DFT results

TM run on Ti4SnC2Se [P-6m2], pressure: 20 GPa finished: DOS near E_F (about ±0.2 eV) = 0.357 states/eV per atom
PET-OMat-S (machine-learned potential) run on Co3Pd4Ni [Pmm2], under uniaxial strain of +0.5% in the [010] direction finished: volume = 13.3 Å³/atom
TASK run on post-perovskite MgGeO3 [Cmcm], +0.5% biaxial strain in the (001) plane finished: theoretical bandgap energy = 4.61 eV; vs measured: unstrained MgGeO3 (Pbca): optical gap = 5.68 eV (polycrystal, 295 K, diffuse reflectance)
LC-ωPBE run on Li3Y3Pd2PtSi3 [Cm], Cm-ordered finished: theoretical bandgap energy = 4.78 eV
MS0 run on C2H3AuClN [P21/m] finished: theoretical bandgap energy = 3.59 eV
SOGGA run on rock salt YSe, under uniaxial strain of +0.8% in the [001] direction finished: volume = 22.9 Å³/atom; vs measured: unstrained YSe (Fm-3m): volume = 23.19 Å³/atom (diffraction)
PET-MAD-S 1.6 (machine-learned potential) run on RbLiMoO4 [P31c] finished: volume = 17.9 Å³/atom
r²SCAN+D3(BJ) run on BaAg2Bi4 [Cmmm] finished: crystallographic density D_x = 9.389 g/cm³, mean NN distance = 2.990 Å, lattice parameter a = 4.714 Å, lattice parameter b = 19.08 Å, lattice parameter c = 4.676 Å, mean Ag-site bond distance (CN = 5) = 2.922 Å